Benchmark for Er5Co4Si14 (P21/c)

Volume
- calculated, r²SCAN: 15.79 Å³/atom
- lab: 15.94 Å³/atom (diffraction)